DFT results

| Crystal | Symmetry | System | Functional | Remark | Result | experiment |
|---|---|---|---|---|---|---|
| ScBeAlC2 | P3m1 | - | HSE06 | - | computed minimum direct band gap 2.45 eV | - |
| cesium tantalum nitride (CsTaN₂) | I4̄2d | - | HSE06 | - | computed band gap 3.2 eV | CsTaN2 (Fd-3m): band gap = 2.2 eV (powder, diffuse reflectance) |
| calcium actinium platinum germanide (CaAc₂PtGe₂) | Pnma | nonmagnetic calculation | r2SCAN | - | density ρ 8.14 g/cm³; cohesion energy 4.68 eV atom⁻¹ | - |
| LaPd₂In intermetallic | P6₃/mmc | (101̄2)-oriented surface | r2SCAN | - | work function Φ 3.5 eV | - |
| chromium vanadium oxide (CrVO₅) | Cm | - | r2SCAN+U | - | computed minimum direct band gap 1.79 eV | - |
| SnSe grown at 490 °C (anion share 1) with Na at a doping level of 10^17 cm⁻³ | - | - | VASP (PBEsol) | - | log10 hole carrier concentration (cm-3) 20.08; acceptor binding energy 0.00147 eV; log10 of the compensating charge density in cm⁻³ 13.33; supersaturation of the dopant -0.711 eV | - |
| PbZnVO₄(OH) | Pnma | - | r2SCAN | - | net spin moment 0.0 μ_B/atom | - |
| B-type CoSi₂/Si (1/3 B in plane 0, doping 1.95 × 10²⁰ cm⁻³) | - | - | Our DFT code (LDA) | - | ideal work of adhesion 3.35 J/m^2; depth at which the Fermi level lies in the slab's own bands 0.00 eV; log10 of the n-type specific contact resistivity -8.58 Ω cm²; log₁₀ of the contact resistivity for p-type doping -8.99 Ω cm² | - |
| Y₂Hf₄W₉Re₃ intermetallic | C2/m | (001)-oriented surface, different surface termination | PBE | - | specific surface energy 2.3 J/m^2 | - |
| lanthanum platinum sulfide (LaPt₃S₄) | Pmmm | - | r2SCAN+rVV10 | - | net spin moment 0.0 μ_B/atom | - |
| GaP, doped with 10^17.35 cm⁻³ Mg, grown at 900 °C with anion share 0.4 and 10^−1 bar of hydrogen, annealed at 550 °C | - | - | HSE (33% exact exchange) with charged-cell correction | - | acceptor binding energy 0.0392 eV | - |
| Tl displaced from its lattice site in GaSb at +2.2% strain | - | - | PBEsol Born-Oppenheimer dynamics with relativistic knock-on kinematics | - | critical electron energy for knock-on displacement 376 keV | - |
| MgNiP | Pnma | - | r2SCAN | - | density ρ 4.70 g/cm³; ΔE vs. competing phases 22 meV/atom; cohesion energy 3.90 eV atom⁻¹; N(E_F) 0.42 per eV per atom | - |
| BaSnOI₂ | C2/m | - | r2SCAN+rVV10 | - | net spin moment 0.0 μ_B/atom | - |
| lithium copper niobium sulfide (LiCuNb₂S₄) | R3̄m | - | r2SCAN | - | formation energy per atom -1.2 eV atom⁻¹ | - |
| ZnSe incorporating 42% ZnS and 10^20.47 nitrogen atoms per cm³, grown at 1000 °C with anion share 0.22 under a hydrogen pressure of 10^0 bar and subsequently heat-treated at 450 °C | - | - | VASP (PBEsol with hybrid band edges) | hydrogen from H2 or its compound with the anion, whichever gives it the lower chemical potential | log10 of the compensating charge density in cm⁻³ 19.66; supersaturation of the dopant 0.513 eV | - |
| alpha-CsPbI₃ | - | - | r2SCAN+rVV10 | - | density ρ 4.86 g/cm³; ΔE vs. competing phases 59 meV/atom; cohesion energy 2.79 eV atom⁻¹ | - |
| Ru₃Os/Os(0001) surface at 1000 Pa and 50 °C | - | - | RPBE | - | minimum site-exchange energy with the second layer 0.13 eV; activation energy for O + H 1.69 eV; energy barrier for the OH + H reaction 1.03 eV | - |
| BAs | P6₃mc | - | HSE06 | - | computed band gap 1.9 eV | BAs (zincblende, F-43m): band gap = 1.82 eV |
| Ba₃Cu₂Au₂ intermetallic | Immm | - | PBE | - | V/N 31 Å³ per atom | - |
| Zr4Al3Ge | Pmm2 | - | r2SCAN | - | V/N 20 Å³ per atom | - |
| TaO(PO₄) | P4/n | - | r2SCAN | - | formation energy per atom -2.8 eV atom⁻¹ | - |
| Na2Ca2Eu | P-3m1 | face: (0 0 1) | r2SCAN+rVV10, with faces that a learned potential relaxed and DFT didn't | - | nanoparticle formation energy ΔE_f at a size of 5 nm, using slab models relaxed only with a machine-learned interatomic potential 0.137 eV atom⁻¹ | - |
| terbium nickel boride (TbNi₁₂B₆) | R3̄m | (022̄1)-oriented surface, nonmagnetic calculation | r2SCAN | - | specific surface energy 2.2 J/m^2 | - |
| WSe2: monolayer WSe2 with 3 Si added and 2 Se removed, structure 8e84f4 | - | - | Our DFT code (PBEsol) | - | energy relative to the initial configuration -1.51 eV | - |
| ThAl₂ intermetallic | P6/mmm | (0001)-oriented surface | r2SCAN+rVV10 | - | specific surface energy 1.9 J/m^2 | - |
| ScCo₂B₂C | I4/mmm | - | r2SCAN | - | density ρ 5.46 g/cm³; ΔE vs. competing phases 52 meV/atom; cohesion energy 6.00 eV atom⁻¹; N(E_F) 0.34 per eV per atom | - |
| Th₂Ir₂Pb intermetallic | P4/mbm | (201)-oriented surface | RPBE | - | E_ad of N using RPBE -0.36 eV | - |
| RbPt₂ intermetallic | Fd3̄m | (111)-oriented surface | PBE | - | specific surface energy 0.5 J/m^2 | - |
| sodium mercury sulfide (Na₂HgS₂) | Ibam | - | r2SCAN | - | net spin moment 0.0 μ_B/atom | - |
| (As, Al)-codoped ZnTe (10^18.62 and 10^18.5 cm⁻³, respectively) grown at 1000 °C and an anion share of 0.66 | - | - | HSE (33% exact exchange) defect energies in mass action | - | log10 hole carrier concentration (cm-3) 17.87 | - |
| SrAuSn3 | I4mm | (110) surface | PBE | - | work function Φ 3.6 eV | - |